Calculated properties

NbW2C3 (P-6m2), P3m1 order with 33% unlike pairs by r2SCAN (remark: doubtful) → density of states within about 0.4 eV of the Fermi level 0.284 states/eV per atom
OsMnCrZr (I-4m2) by PBE → density of states within about 0.4 eV of the Fermi level 1.222 states/eV per atom, largest spin moment on one atom 1.685 μB
Al$_3$GaAs$_2$N$_6$ (P3m1) by PBE (remark: doubtful) → density of states within about 0.4 eV of the Fermi level 0.255 states/eV per atom
ReSnSe$_4$ (P-3m1) by RPBE → density of states within about 0.4 eV of the Fermi level 0.486 states/eV per atom
Ti$_2$ZrTaO$_8$ (Cmm2) by PBEsol (remark: doubtful) → density of states within about 0.4 eV of the Fermi level 0.342 states/eV per atom, spin polarisation near the Fermi level 56.29 %
Al$_9$NbZr$_2$ (C2/m) by SCAN → density of states within about 0.4 eV of the Fermi level 0.288 states/eV per atom
MoTa (R-3m) by r2SCAN → density of states within about 0.4 eV of the Fermi level 0.776 states/eV per atom, energy relative to the Cmmm order -17.14 meV/atom
Fe$_3$Y (R-3m), +1.6% biaxial strain in the (0001) plane by PBEsol → density of states within about 0.4 eV of the Fermi level 1.026 states/eV per atom, spin polarisation near the Fermi level -18.91 %, largest spin moment on one atom 2.246 μB; vs observed: unstrained Fe3Y (R-3m): ordered moment = 1.77 μB (polycrystal, for Fe, 2 K, mean over Fe sites)
Ti$_2$Zr$_3$HfN$_6$ (Amm2), +3% biaxial strain in the (001) plane by TPSS → density of states within about 0.4 eV of the Fermi level 0.396 states/eV per atom
Cu$_5$CdO$_6$ (P3m1), at 8 GPa by PBE → density of states within about 0.4 eV of the Fermi level 0.943 states/eV per atom, spin polarisation near the Fermi level -6.21 %, largest spin moment on one atom 0.276 μB
Ga$_4$Na$_9$ (Cmcm), +2% biaxial strain in the (001) plane by r2SCAN+D4 (remark: doubtful) → density of states within about 0.4 eV of the Fermi level 0.363 states/eV per atom
Au$_5$In$_3$O$_4$ (C2/m), at 5 GPa by PBE → density of states within about 0.4 eV of the Fermi level 0.237 states/eV per atom
cubic CoSe2 (Pa-3), -1% uniaxial strain along [111] by r2SCAN → density of states within about 0.4 eV of the Fermi level 0.708 states/eV per atom
C14 TaCo2 (P63/mmc), no spin by PBE → density of states within about 0.4 eV of the Fermi level 1.464 states/eV per atom, energy relative to the ferromagnetic start 0.03 meV per Co atom
AuSb$_2$GaTe$_5$ (P-3m1), P-3m1 order with 0% unlike pairs by rVV10 → density of states within about 0.4 eV of the Fermi level 0.483 states/eV per atom, energy relative to the P3m1 order 3.877 meV/atom
HfB12 (Fm-3m) by PBEsol → density of states within about 0.4 eV of the Fermi level 0.097 states/eV per atom